DFT results

Q: What does DFT-PBEsol give for Cd2MgSeTe2 (space group P3m1) (uniaxial strain ∥ [1-100]: -1.6%) (remark: doubtful)?
A: The static k value is 10.3.

Q: What does DFT (r2SCAN) give for InSc2N3 (space group P-3m1) (biaxially strained by -1% in the (10-10) plane)?
A: The static k value is 39.4.

Q: What does DFT-PBEsol give for ScGaO3 (space group R3c)?
A: The static k value is 18.0.

Task: estimate the DFT-PBE result for boron subarsenide (space group R-3m).
Answer: static k value 8.1

Q: What does DFT-PBEsol give for half-Heusler FeTaSb (+1% equibiaxial strain in (001), other strain components zero)?
A: The static k value is 36.8.

As measured, ThO2 (Fm-3m) has a static permittivity of 18.9 (low-frequency dielectric measurement).
Q: What does DFT-PBEsol give for thorium oxide (space group I4_1/amd)?
A: The static k value is 12.7.

Task: estimate the DFT-PBEsol result for Tl3Br2I (space group P-6m2).
Answer: static k value 18.0

Measurements on unstrained AlF3 (R-3c) find a static permittivity of 6.
Task: estimate the DFT-PBEsol result for α-aluminum trifluoride (biaxially strained by +1% in the (0001) plane).
Answer: static k value 4.8